[MACE-MPA-0 (machine-learned potential)] KBa2BiO5 (space group Immm, no. 71): V/N = 19.9 A^3/atom
[r2SCAN+SOC] Al2NP (space group R3m, no. 160): V/N = 15.1 A^3/atom
[DFT-r2SCAN] YAl2Ga2 (space group I4/mmm, no. 139) (remark: doubtful: it relaxed to a cell whose proportions differ from the given one's by over 8%): V/N = 19.9 A^3/atom
[DFT-PBEsol] antiperovskite Ba3SnO (space group Pm-3m): V/N = 31.3 A^3/atom [measured: volume = 32.34 Å³/atom (diffraction)]
[DFT-HSE06] CaYRh4 (space group F-43m, no. 216): V/N = 17.4 A^3/atom
[r2SCAN+D3(BJ)] ZnAl2SnO6 (space group P-3m1, no. 164), biaxially strained by +2.4% in the (0001) plane: V/N = 11.1 A^3/atom
[r2SCAN+D3(BJ)] tetragonal silver indium diselenide: V/N = 27.6 A^3/atom [measured: volume = 27.27 Å³/atom (diffraction)]
[DFT-r2SCAN] EuMnSbF (space group Pmmn, no. 59): V/N = 21.4 A^3/atom [measured: EuMnSbF (P4/nmm): volume = 21.93 Å³/atom (293 K, diffraction)]
[DFT (LDA)] chalcopyrite ZGP: V/N = 19.2 A^3/atom [measured: volume = 20.05 Å³/atom (diffraction)]
[DFT-r2SCAN] theta-aluminium oxide, under 3 GPa pressure: V/N = 9.2 A^3/atom [measured: Al2O3 (C2/m) at ambient pressure: volume = 9.37 Å³/atom (diffraction)]
[DFT-PBEsol] V3Mo2 (space group I4/mmm): V/N = 13.8 A^3/atom
[DFT (LDA)] MnZnO2 (space group P-4m2): V/N = 12.0 A^3/atom
[DFT-r2SCAN] RhAsSe (space group P213, no. 198): V/N = 17.7 A^3/atom
[DFT-PBEsol] Sn5Ge3Si2 (space group Cm, no. 8): V/N = 27.9 A^3/atom
[BEEF-vdW] Ta5Nb3Pt2 (space group Amm2): V/N = 17.7 A^3/atom
[PET-OMat-S (machine-learned potential)] Ca3Zn2Ga (space group P4/mmm): V/N = 25.0 A^3/atom
[DFT-HSE06] Zr2Sn (space group P4/nmm, no. 129): V/N = 22.8 A^3/atom
[MACE-MPA-0+D3(BJ) (machine-learned potential)] AgAl2S3I (space group Cm): V/N = 24.1 A^3/atom
[PET-MAD-S 1.6 (machine-learned potential)] Mo2Ru (space group P-3m1, no. 164): V/N = 15.0 A^3/atom
[r2SCAN-L] Na2TeCl4I2 (space group I4/m, no. 87): V/N = 32.3 A^3/atom
[DFT-r2SCAN] ScInN2 (space group P4/nmm, no. 129): V/N = 12.0 A^3/atom
[MACE-MPA-0 (machine-learned potential)] Sr2GaTaO6 (space group C2/m): V/N = 12.7 A^3/atom [measured: Sr2GaTaO6 (I4/m): volume = 12.27 Å³/atom (298 K, diffraction)]
[DFT-r2SCAN] CdZn3O4 (space group R3m, no. 160), biaxially strained by -0.8% in the (11-20) plane: V/N = 12.7 A^3/atom
[SCAN] Pt5CdP (space group P4/mmm, no. 123): V/N = 15.3 A^3/atom